DFT results

Calculations on rhombohedral InO<sub>2</sub>Rb (space group R-3m) (-1.5% uniaxial strain along [0001]) with r2SCAN yield an energy relative to the unstrained cell of 1.920 meV/atom and a uniaxial stress, positive in tension of -2.424 GPa.
With r2SCAN, we obtain for orthorhombic Ca<sub>2</sub>O<sub>3</sub>Zn (space group Immm) a mean electron mass of 0.37 electron masses.
Calculations on monoclinic Co<sub>3</sub>Fe<sub>6</sub>Ge<sub>2</sub>Si (space group C2/m) with r²SCAN+rVV10 yield a net moment of 1.74 μB per atom.
With PBEsol, we obtain for monoclinic AlCaFe<sub>3</sub>Zn (space group P2/m) an energy of formation of -0.05 eV per atom.
Calculations on tetragonal ordered Zr<sub>0.5</sub>Ti<sub>0.5</sub>GeSb (space group P4mm) with HISS yield a volume of 19.5 Å³ per atom.
With DD-r²SCANH+SOC, we obtain for triclinic C<sub>2</sub>GeN<sub>2</sub>S<sub>2</sub> (space group P-1) a calculated band gap of 3.60 eV.
Calculations on monoclinic ordered Ba<sub>2</sub>Zn<sub>0.5</sub>Cd<sub>0.5</sub>As<sub>2</sub> (space group Cm) with PET-OMat-S (machine-learned potential) yield a Poisson's ratio (Hill average) of 0.266, a longitudinal speed of sound in a polycrystal of 3.174 km/s, a transverse speed of sound in a polycrystal of 1.793 km/s and an elastic Debye temperature of 184.7 K.
With PBEsol, we obtain for tetragonal BO<sub>4</sub>V (space group I4<sub>1</sub>/amd) a hole mass (harmonic mean over directions) of 1.872 m_e, a shear modulus (Hill average) of 175.6 GPa, a Young's modulus (Hill average) of 434.1 GPa, an elastic constant C11 of 525.8 GPa and an elastic constant C12 of 61.56 GPa.
Calculations on rhombohedral ordered In<sub>0.4</sub>Ga<sub>0.6</sub>As<sub>0.4</sub>Sb<sub>0.6</sub> (space group R3m) with r²SCAN0 yield a volume of 28.2 Å³ per atom.
With HSE06, we obtain for rhombohedral AsKTe<sub>2</sub> (space group R3m) a calculated smallest direct gap of 1.590 eV.
With r2SCAN, we obtain for triclinic O<sub>12</sub>Sc<sub>5</sub>WY (space group P1) (+1% biaxial strain in the (001) plane) a volume of 11.8 Å³ per atom.
With optB88-vdW, we obtain for PtPdAgIn (space group Pmmm) a density of states within about 0.2 eV of the Fermi level of 0.219 states/eV per atom and a mean Fermi velocity of 5.718 10⁵ m/s.
With r2SCAN, we obtain for Li2GaAlO4 (space group I-4) a mean electron mass of 0.46 electron masses.
Calculations on HfSSe (space group P3m1) with rSCAN yield a calculated band gap of 0.65 eV.
With rev-vdW-DF2, we obtain for BiSeBr (space group R3m) a lowest optical phonon at the zone centre (negative if imaginary) of 74.49 cm⁻¹, a mean lattice thermal conductivity at 300 K of 2.788 W/(m K), a lattice thermal conductivity across the c axis at 300 K of 3.727 W/(m K), a lattice thermal conductivity along the c axis at 300 K of 0.912 W/(m K) and a mean lattice thermal conductivity at 300 K with a single isotope of each element of 2.806 W/(m K).
Calculations on AgNbSe3 (space group Cmcm) with r2SCAN yield a volume of 21.4 Å³ per atom.
Calculations on trigonal N<sub>2</sub>SeTh<sub>2</sub> (space group P-3m1) (-2% uniaxial strain along [1-100]) with AK13 yield a mean electronic relative permittivity of 7.159 and a long-wavelength refractive index (mean over directions) of 2.676.
Calculations on SrPbF6 (space group R-3m) with r2SCAN yield a lowest optical phonon at the zone centre (negative if imaginary) of -80.12 cm⁻¹.
With PBEsol, we obtain for triclinic Ru<sub>2</sub>W (space group P-1) a calculated band gap of 0.00 eV.
With LDA, we obtain for V2Sn (space group I4/mmm) (at 6 GPa) a lowest optical phonon at the zone centre (negative if imaginary) of 190.0 cm⁻¹.
Experiment gives RbS2Sc (R-3m) a volume of 23.98 Å³/atom (293 K, diffraction). Calculations on rhombohedral RbS<sub>2</sub>Sc (space group R-3m) with PET-OMAD-S (machine-learned potential) yield a volume of 23.5 Å³ per atom.
With LAK, we obtain for Li2MgCdSb2 (space group P-4m2) a volume of 25.8 Å³ per atom.
When CoPt3 (Pm-3m) is measured, the volume is 14.06 Å³/atom (diffraction). With EAM (force field), we obtain for tetragonal CoPt<sub>3</sub> (space group I4/mmm) a volume of 13.9 Å³ per atom.
Calculations on orthorhombic Au<sub>2</sub>Zn (space group Cmc2<sub>1</sub>) (on the lattice of Au2Al) with WC yield a density of states within about 0.2 eV of the Fermi level of 0.301 states/eV per atom.
With r2SCAN, we obtain for orthorhombic Ga<sub>2</sub>TaV (space group Amm2) (remark: without LO-TO splitting) a top optical phonon of 312 cm⁻¹.
Calculations on tetragonal Ba<sub>2</sub>BiK<sub>2</sub>Sb (space group P-4m2) (-2.25% biaxial strain in the (100) plane) with PBEsol yield a volume of 44.8 Å³ per atom.
As measured, CoSiV (Pnma) has a volume of 12.23 Å³/atom (293 K, diffraction). Calculations on cubic CoSiV (space group F-43m) with HSE06 yield a volume of 12.8 Å³ per atom.
With revTPSS, we obtain for CaMgAl4 (space group F-43m) a volume of 19.9 Å³ per atom.
With LDA, we obtain for rhombohedral AgAuBaMg (space group R3m) an energy of formation of -0.47 eV per atom.
Calculations on trigonal Ca<sub>2</sub>F<sub>6</sub>Sr (space group P-31m) (+1.6% biaxial strain in the (0001) plane) with HSE06+BSE yield a binding energy of the lowest direct exciton of 1.581 eV, an energy of the lowest bright exciton of 7.078 eV and a refractive index at 589 nm with excitons of 1.490.
Calculations on monoclinic Li<sub>3</sub>O<sub>4</sub>Ta (space group C2/m) (-1% biaxial strain in the (001) plane) with PBEsol yield an energy relative to the unstrained cell of 1.591 meV/atom and a mean in-plane stress, positive in tension of -2.365 GPa.
Calculations on AgGa2AsSe2 (space group I-4m2) with HSE06 yield an energy of formation of -0.52 eV per atom.